DFT results

HSE06@PBE predicts that GaBP2(11-20) surface (space group R3m, #160) (slab thickness = 3.5 Å) has a computed band gap of 2.31 eV.
mBJ+SOC predicts that Cs2PdCl6 (space group Fm-3m) has a computed band gap of 2.20 eV.
HSE06@PBE gives TlGaTe2 (space group I4/mcm, #140) a computed band gap of 0.55 eV. Measurements on it find a band gap of 1.2 eV (indirect).
GGA-PBE predicts that rock-salt ZnO has a computed band gap of 0.75 eV. In the lab, ZnO (phase not stated) shows a band gap of 3.2 eV (probably optical gap).
GLLB-SC predicts that a two-dimensional (2D) nanosheet of W2MoS3Se3 (space group Cm, #8) (2 ML) has a computed band gap of 1.83 eV.
rSCAN gives Si2GeSn(11-20) surface (space group R3m, #160) (8.2-Å-thick slab passivated with hydrogen) a computed band gap of 1.43 eV.
HSE06@PBE gives the (100) surface of GeSiO4 (space group Cmmm) (12.1 Å film) a computed band gap of 4.74 eV.
WC predicts that the (11-20) surface of In4GaAs5 (space group R3m) (6.4 Å film) has a computed band gap of 0.40 eV. In experiments on In0.8Ga0.2As (alloy, zinc blende, F-43m), the band gap is 0.55 eV (film, 77 K, photoluminescence).
LDA gives AlB2-type ZrB2(11-20) surface (slab thickness = 9.4 Å) a computed band gap of 0.00 eV.
r²SCAN+D4 gives InTeI (space group P21/c, #14) a computed band gap of 1.99 eV.
r²SCAN gives α-quartz BeF2(0001) surface (space group P3121, #152) (slab thickness = 5.2 Å) a computed band gap of 8.23 eV.
HSE06@PBE gives the (010) surface of SiO2 (space group Cc) (8.7 Å film) a computed band gap of 3.73 eV. Experimentally, bulk SiO2 (amorphous, fused silica) has a band gap of 9.0 eV (298 K).
r²SCAN+rVV10 predicts that the (010) surface of Fe2CoNi (space group Cm) (7.5 Å film) has a computed band gap of 0.00 eV.
PBEsol+D3(BJ) predicts that a (11-20)-oriented slab of CaSi2 (about 12 Å thick, with barium in place of the outermost calcium) has a computed band gap of 0.00 eV.
r²SCAN+D4 predicts that a two-dimensional (2D) nanosheet of AgBiPCl (space group R3m, #160) (2 ML) has a computed band gap of 0.00 eV.
GGA-PBE predicts that NiAl(11-20) surface (space group R-3m, #166) (slab thickness = 5.4 Å) has a computed band gap of 0.00 eV. Measurements on bulk NiAl (CsCl structure, Pm-3m) find a band gap of 0 eV (metallic, no gap).
HSE gives phenacite-type Ge3N4(0001) surface (slab thickness = 4.7 Å) a computed band gap of 1.31 eV.
HSE predicts that LaLuO3 (space group P3m1, #156) has a computed band gap of 5.75 eV. Measurements on LaLuO3 (perovskite, Pnma) find an optical gap of 5.6 eV.
PBE+D3(BJ) predicts that a two-dimensional (2D) nanosheet of TiS2 (space group P63/mmc, #194) (3 ML) (remark: doubtful: the gap is so narrow that the bands may be crossed or inverted) has a computed band gap of 0.11 eV. Experiment gives TiS2 (P-3m1) a band gap of 1.0 eV (film, 1 layer, ARPES).
PBE+D3(BJ) predicts that a two-dimensional (2D) nanosheet of WSTe (space group P63mc, #186) (3 ML) has a computed band gap of 0.00 eV.
LAK predicts that Cd2SSe(11-20) surface (space group P3m1, #156) (slab thickness = 10.5 Å) has a computed band gap of 2.21 eV.
optB88-vdW predicts that Ba2ScNbO6 (space group P4/mmm, #123) has a computed band gap of 0.51 eV.
GGA-PBEsol gives Pt2Ni2GeSi(11-20) surface (space group P3m1, #156) (slab thickness = 5.9 Å) a computed band gap of 0.00 eV.
PBE0@PBE predicts that a two-dimensional (2D) nanosheet of AlCl3 (space group C2/m, #12) (1 layer thick) has a computed band gap of 7.78 eV.
GLLB-SC predicts that a sheet of beta-GaS (space group P63/mmc) (3 layers) has a computed band gap of 3.02 eV. As measured, GaS (2H hexagonal, P63/mmc) has a band gap of 2.7 eV (few layers, 5 layers, spectroscopic imaging ellipsometry).
HSE06@PBE predicts that InGa2AlP4 (space group Cm, #8) has a computed band gap of 1.91 eV.
HSE06@PBE predicts that InGa2N3(010) surface (space group Imm2, #44) (slab thickness = 5.0 Å) has a computed band gap of 1.92 eV.
HSE06@PBE predicts that Ga6TeSe3S2 (space group Cm) has a computed band gap of 1.60 eV.
HSE06@PBE gives Ga3Al2P4As(010) surface (space group Cm, #8) (slab thickness = 5.8 Å) a computed band gap of 1.07 eV.
LDA gives the (11-20) surface of SnSiGe2 (space group R3m) (4.2 Å film, hydrogen-capped) a computed band gap of 1.84 eV.
HSE03 gives a (111)-oriented slab of Li2Te (about 11 Å thick, with copper in place of the outermost lithium) a computed band gap of 1.84 eV.
r²SCAN predicts that PbB2C2 (space group I4/mcm, #140) has a computed band gap of 0.00 eV.